First-principles data

Crystal	Space group	System	Functional	Volume [Å³/atom]	experimental value
CaNbO4	P-1	-	DFT-r2SCAN	14.1	-
RhLi$_{2}$Ge	#216	-	DFT-r2SCAN	12.9	-
Ag$_{2}$F$_{5}$	#2	-	DFT-HSE06	15.7	volume 13.96 Å³/atom (diffraction)
K$_{2}$GeOS$_{2}$	#14	-	DFT-r2SCAN	24.8	-
B20 RuGe	#198	-	DFT-r2SCAN	14.3	-
YMoB4	P6/mmm	no spin	DFT-r2SCAN	10.1	YMoB4 (Pbam): volume 10.51 Å³/atom (diffraction)
Al$_{2}$CaAs$_{2}$O$_{7}$	#155	-	DFT-r2SCAN	14.4	-
LaMnB	P4/nmm	-	DFT-r2SCAN	19.6	-
half-Heusler BiAuCa	-	-	DFT-r2SCAN	27.4	volume 26.80 Å³/atom (diffraction)
CdLiSb	#194	-	DFT-r2SCAN	24.8	-
Li$_{3}$P$_{11}$	#8	-	r²SCAN+rVV10	20.4	-
MgInAlS4	I-4	-	r²SCAN+rVV10	23.6	-
YCu2P2	P-3m1	-	DFT-r2SCAN	16.8	-
NiCoSi$_{4}$	#166	-	DFT-r2SCAN	12.7	-
Rb$_{2}$GeS$_{3}$	#12	-	r²SCAN+rVV10	30.0	volume 30.40 Å³/atom (296 K, diffraction)
zinc-blende gallium bismuthide	-	-	r²SCAN+rVV10	31.5	-
Ge$_{3}$Te$_{4}$	#164	-	r²SCAN+rVV10	28.6	-
ThCr2Si2-type Co$_{2}$SrSi$_{2}$	-	-	DFT-PBEsol	15.9	-
BeCaAsF	#129	-	DFT-r2SCAN	15.5	-
V3CAs	Cmcm	-	DFT-PBEsol	11.7	volume 12.21 Å³/atom (diffraction)
SiI2Br	Pnma	-	r²SCAN+rVV10	39.0	-
strontium iodide (SrI$_{2}$)	#62	-	DFT-r2SCAN	43.9	volume 42.38 Å³/atom (diffraction)
MnCoN$_{2}$	#160	-	DFT-r2SCAN	10.2	-
BaMg2P2	P-3m1	-	r²SCAN0	25.0	-